Calculated properties

crystal  symmetry  system  theory  remark  result  measured
Hg8S6TeSe  Pm  -  HSE  -  calculated E_g^dir 0.240 eV  -
GaNBr  C2/m  -  LDA  -  calculated E_g^dir 1.941 eV  -
ordered MgS₀.₂₅Se₀.₇₅  Amm2  +3.6% biaxial strain in the (001) plane  mTASK  -  calculated E_g^dir 5.376 eV  -
C6H5NO3  P21/m  -  HSE06+D3  -  calculated E_g^dir 4.050 eV; direction-averaged hole mass m_h (harmonic mean) 2.510 mₑ  -
La₄PdO₇  C2/m  -  GW (G0W0 from r²SCAN)  -  calculated E_g^dir 2.595 eV  -
TiPt₂S₆  P3̄1m  -  r²SCAN+rVV10  -  calculated E_g^dir 1.035 eV  -
C9H7P3  P-1  -  HSE06+D3  -  calculated E_g^dir 1.958 eV  -
S  R3̄  at 1.5 GPa  r²SCAN+D3(BJ)  -  calculated E_g^dir 2.150 eV  -
NaCdF₃  R3c  +1% uniaxial strain along [11-20]  GGA-PBEsol  -  calculated E_g^dir 3.365 eV  -
Ga2Se3  P61  -  evGW@r²SCAN  -  calculated E_g^dir 2.544 eV  Ga2Se3 (α, sphalerite, F-43m): smallest direct gap 2.1 eV
La₅AgS₈  I4̄  +0.8% biaxial strain in the (100) plane  r²SCAN0  -  calculated E_g^dir 3.724 eV  -
Nb2MoO8  Cmm2  -2.4% uniaxial strain along [010]  GW (G0W0 from r²SCAN)  -  calculated E_g^dir 3.248 eV  -
Rb2SnCl6  Fm-3m  on the lattice of K2SnCl6  HSE06@PBE  -  calculated E_g^dir 3.788 eV  unstrained Rb2SnCl6 (Fm-3m): optical gap 4.42 eV (powder, diffuse reflectance)
RhBiTe  P2₁3  at 3 GPa  GGA-PBEsol  -  calculated E_g^dir 0.426 eV  -
C6H8O4  P1  at 4 GPa  DD-r²SCANH  doubtful: the cell's symmetry or starting geometry may have kept it from a lower structure  calculated E_g^dir 6.848 eV  -
C₇H₅NTe₅  P1̄  -  M06-SX  doubtful: the cells may differ in a second way, such as a distortion that only some of them made, so their differences needn't come from the stated change  calculated E_g^dir 0.747 eV  -